Compound  Symmetry  Case  observed  Method  Remark  Result
orthorhombic AlSn$_3$Cu$_2$  Fmm2, No. 42  -  -  GGA-PBEsol  -  lowest zone-centre optic mode frequency (negative when imaginary) 70.78 cm^-1
orthorhombic Zr$_6$Cr$_3$IrPt$_2$  Cmmm, No. 65  -  -  vdW-DF2  doubtful: it includes the strain energy of another functional's geometry  heat of formation -0.45 eV per atom
trigonal dihafnium sulfide  P$\bar{3}$m1, No. 164  -  -  LDA  -  electronic DOS in a window of about ±0.2 eV centered on the Fermi energy 0.283 states/eV per atom; mean magnitude of the group velocity on the Fermi surface 4.672 10⁵ m/s
orthorhombic VFeIrPt  Pmmm, No. 47  -  -  r2SCAN-L  doubtful  heat of formation -0.40 eV per atom
BaLaAgS3  Cmcm  -  -  DD-RSH-CAM  -  calculated bandgap 3.21 eV
rhombohedral ordered In$_{0.8}$Al$_{0.2}$P$_{0.2}$As$_{0.8}$  R3m, No. 160  -1% [11$\bar{2}$0] uniaxial strain  -  PBEsol0  -  calculated E$_g$ (direct) 1.554 eV; E(ε) − E(0) 0.756 meV per atom; σ$_{uniaxial}$ (tensile > 0) -0.941 GPa
monoclinic MgAgSe$_2$O$_6$  C2/m, No. 12  +1.2% [100] uniaxial strain  -  HSE  -  electronic DOS in a window of about ±0.2 eV centered on the Fermi energy 0.163 states/eV per atom; E(ε) − E(0) 0.187 meV per atom; σ$_{uniaxial}$ (tensile > 0) 0.348 GPa
rhombohedral Cd$_2$Zn$_4$S$_5$Se  R3m, No. 160  -  -  PBE0  -  calculated bandgap 3.01 eV
trigonal HgB$_2$C$_8$N$_8$  P$\bar{3}$m1, No. 164  (0001)-plane biaxial strain: +1.5%  -  HSE06+D3  -  lowest zone-centre optic mode frequency (negative when imaginary) 50.80 cm^-1
Ti2C  R-3m  -  -  LAK  -  heat of formation -0.71 eV per atom
orthorhombic Ta$_2$Nb$_2$AsN$_3$  Pmm2, No. 25  -  -  PET-OMat-S (machine-learned potential)  -  B$_0$ 257 GPa
TiSi  Cmcm  -  TiSi (Pnma): formation enthalpy = -143 kJ/mol (mass spectrometry)  r²SCAN  -  heat of formation -0.79 eV per atom
monoclinic Bi$_2$OSe$_2$  C2/m, No. 12  -  -  PBEsol+D3(BJ)  -  calculated bandgap 0.77 eV
delafossite YCuO$_2$  R$\bar{3}$m, No. 166  sheared by +1.5% between the [11$\bar{2}$0] and [1$\bar{1}$00] axes  unstrained YCuO2 (phase not stated): optical gap = 3.5 eV  HSEsol  -  calculated bandgap 3.86 eV
MoF3  C2/m  -  MoF3 (Pm-3m): volume = 14.81 Å³/atom (diffraction)  rVV10  -  cell volume per atom 12.1 Å³/atom
tetragonal V$_2$NbSi$_2$  P4/mbm, No. 127  -  -  r²SCAN  -  heat of formation -0.53 eV per atom
rhombohedral HfSeH$_2$  R$\bar{3}$m, No. 166  (0001)-plane biaxial strain: -3%  -  MACE-MPA-0+D3(BJ) (machine-learned potential)  -  E(ε) − E(0) 20.54 meV per atom; mean biaxial stress (tension positive) -9.223 GPa
orthorhombic Au$_2$TiSe$_3$  Imm2, No. 44  -  -  r²SCAN  -  cell volume per atom 24.8 Å³/atom
orthorhombic Mg$_3$TaNb$_2$Pt$_6$  Cmmm, No. 65  -  -  GGA-PBEsol  -  cell volume per atom 15.6 Å³/atom
BaIr2Sb2  I4/mmm  -  -  r²SCAN  -  electronic DOS in a window of about ±0.2 eV centered on the Fermi energy 0.514 states/eV per atom; VRH shear modulus G 35.80 GPa; E$_{VRH}$ 92.64 GPa; elastic stiffness constant C$_{11}$ 148.4 GPa; elastic stiffness constant C$_{12}$ 59.72 GPa; elastic stiffness constant C$_{13}$ 53.09 GPa
rhombohedral CdPb$_3$S$_3$Se  R3m, No. 160  -  -  LDA  -  heat of formation -0.57 eV per atom
Ta4CoSi  I422  -1.6% uniaxial strain along [110]  -  HSE  without LO-TO splitting  highest-frequency Γ mode without LO–TO splitting 450 cm^-1
tetragonal ScZnAsO  P4/nmm, No. 129  -  -  r²SCAN  without LO-TO splitting  highest-frequency Γ mode without LO–TO splitting 523 cm^-1
rhombohedral LaRuGe$_2$  R$\bar{3}$m, No. 166  using the LaNiGe$_2$ cell parameters  -  PBEsol+DMFT  -  largest local d moment surviving at long times in the paramagnet 0.107 μ_B; largest instantaneous d-shell magnetic moment 1.446 μ_B; quasiparticle mass enhancement 1.085
hexagonal LiICl$_2$  P6$_3$/mmc, No. 194  -  -  r²SCAN  -  lowest zone-centre optic mode frequency (negative when imaginary) -31.24 cm^-1
triclinic PdTe$_5$  P$\bar{1}$, No. 2  -  -  r²SCAN  -  a 4.150 Å; b lattice parameter 6.801 Å; cell length c 7.376 Å; volumetric mass density 7.029 g/cm3; mean distance to the closest neighbouring atom 2.817 Å; mean interatomic distance between palladium and its 6 nearest neighbouring atoms 2.771 Å
trigonal CsCaLaI$_6$  P312, No. 149  -  -  PET-MAD-S 1.6 (machine-learned potential)  -  lowest zone-centre optic mode frequency (negative when imaginary) 16.29 cm^-1
monoclinic NaIn$_2$GaI$_4$  P2/m, No. 10  uniaxially strained by +1.5% along [001], zero transverse strain  -  HSE  -  calculated bandgap 1.91 eV
tetragonal AgIn$_2$Sn  P4mm, No. 99  -  -  GGA-PBEsol  -  elastic stiffness constant C$_{33}$ 68.00 GPa; elastic stiffness constant C$_{44}$ 13.87 GPa; Poisson's ratio (Voigt–Reuss–Hill average) 0.404; longitudinal sound velocity v$_l$ (polycrystalline) 2.927 km s⁻¹; isotropic aggregate V$_S$ 1.173 km s⁻¹; θ$_D$ from elastic constants 138.9 K
orthorhombic MgZn$_2$Te$_3$  Cmc2$_1$, No. 36  -  -  r2SCAN+SOC  -  calculated E$_g$ (direct) 1.854 eV
perovskite lanthanum lutetium oxide  -  +2% [100] uniaxial strain  -  GGA-PBEsol  without LO-TO splitting  highest-frequency Γ mode without LO–TO splitting 612 cm^-1
tetragonal Pd$_2$Ni  I4/mmm, No. 139  +1% [001] uniaxial strain  -  SevenNet-l3i5 (machine-learned potential)  doubtful: it relaxed to a cell whose proportions differ from the given one's by over 8%  cell volume per atom 13.9 Å³/atom